DFT results

rhombohedral Al4C3 in R-3m by RS-DDH → theoretical band gap 2.17 eV; vs experiment: band gap = 2.3 eV (single crystal, optical absorption)
orthorhombic SiC in Imm2, No. 44 by GGA-PBEsol → theoretical band gap 0.28 eV; vs experiment: SiC (6H): band gap = 3.02 eV (at low temperature)
tetragonal Mn₄Fe₂AlPb in I4/mmm, No. 139 by WC → theoretical band gap 0.00 eV
orthorhombic TaNb₅Cd₃Ag in Amm2, No. 38 by GGA-PBEsol → theoretical band gap 0.00 eV
Cs3RbAs4H4 in P1, at 2 GPa by HSE → theoretical band gap 1.22 eV
B2 CdO by HSE12s → theoretical band gap 0.00 eV; vs experiment: CdO (Fm-3m): optical gap = 2.5 eV
rhombohedral Zr₂CAs in R3m, No. 160 by mBEEF → theoretical band gap 0.00 eV
EuGe2-type BaSi₂, (0001) biaxial strain, ε = -1.5% by WC → theoretical band gap 0.00 eV; vs experiment: unstrained BaSi2 (orthorhombic BaSi2 type, Pnma): band gap = 1.3 eV (300 K, indirect)
tetragonal Ti₂TaNbGe₂ in P4̄m2, No. 115, using the Sc₂TaNbGe₂ cell parameters by r²SCAN → theoretical band gap 0.00 eV
rhombohedral BaInCu₂ in R3m, No. 160 by WC → theoretical band gap 0.00 eV
rhombohedral CdMn₂SnO₆ in R3, No. 146 by PBEsol+SOC → theoretical band gap 0.51 eV
tetragonal WMo₈ in I4/mmm, No. 139 by HSE → theoretical band gap 0.00 eV
AgCuSc2Se4 in I-42m, +0.75% uniaxial strain along [001] by GGA-PBEsol → theoretical band gap 1.27 eV
SrIn2O4 in Pnma, -2% biaxial strain in the (010) plane by MGGAC → theoretical band gap 3.05 eV; vs experiment: unstrained SrIn2O4 (tunnel structure, Pnma): band gap = 3.6 eV
orthorhombic Al₄N₂PAs in Pmm2, No. 25 by r²SCAN → theoretical band gap 0.00 eV
Pb2Cd2S3Te in Pm, +4.5% uniaxial strain along [010], other dimensions held by DFT-LDA → theoretical band gap 0.60 eV
orthorhombic InCu in Cmcm, No. 63 by GGA-PBEsol → theoretical band gap 0.00 eV
tetragonal B₃As₂Sb in I4̄m2, No. 119, strained +4.5% in shear between [001] and [110] by HSE03 → theoretical band gap 1.03 eV
rhombohedral Ta₅Si in R3̄m, No. 166 by HSE → theoretical band gap 0.00 eV
monoclinic Ca₄PCl₅ in C2/m, No. 12, uniaxial strain ∥ [100]: +1% by HSE → theoretical band gap 2.83 eV
tetragonal BaSrSn₂N₄ in I4̄, No. 82, uniaxial strain ∥ [110]: -1% by TASK → theoretical band gap 2.41 eV
rocksaline MgMoN₂, biaxially strained by +4.5% in the (101̄0) plane, cell otherwise fixed by DD-r2SCANH → theoretical band gap 1.19 eV
tetragonal HfSiO₄ in I4₁/amd, No. 141 by GW (G₀W₀@HSE06) → theoretical band gap 8.31 eV; vs experiment: HfSiO4 (amorphous): band gap = 6.0 eV
tetragonal NaHg₂GaS₄ in I4̄2m, No. 121 by r2SCAN0+SOC → theoretical band gap 2.64 eV